Crystal  Space group  expt.  Functional  Result
K2Cu2ZrS4  C2/m  -  r2SCAN+rVV10  volume 20.4 Å³/atom
NaIO3  Pnma  -  DD-r2SCANH with spin-orbit coupling  excess of the least direct gap over the band gap by DD-r2SCANH 0.26 eV
K2B2P2O7  P-3m1  -  r2SCAN+rVV10  formation energy -2.25 eV/atom
silver mercuric iodide  P-42m  -  r2SCAN  formation energy -0.34 eV/atom
AgHg2NbF6  P-31m  -  r2SCAN  width of the clear window above the lowest plasmon 0.38 eV; width of the hyperbolic range of photon energy 1.62 eV; chroma C* 4; lightness L* 73; redness a* 1; yellowness b* 4
cubic perovskite BaNbO3  -  volume = 13.18 Å³/atom (diffraction)  HSE06  volume 13.6 Å³/atom
digold sulfide  Pn-3m  -  HSE06  calculated least direct gap 2.81 eV
BaGa2SiSe6  P1  -  r2SCAN  electronic permittivity 6.05; lowest optical vibration 47 cm⁻¹; highest vibration at Γ, with the longitudinal shift 445 cm⁻¹; frequency of Ba with the other atoms held 56 cm⁻¹
CsSbSe2  P2_1/c  -  HSE06  calculated least direct gap 2.19 eV
AlWO4  C2/m  -  HSE06  calculated band gap 2.34 eV
BaNi2Ge  P6_3/mmc  -  phonons alone in r2SCAN, at 300 K  mean free path of electrons at 300 K in r2SCAN 5.3 nm
Sr2TiNbO6  I4/m  -  r2SCAN, at 300 K with vibrations  volume at 300 K with vibrations by r2SCAN 12.67 Å³ per atom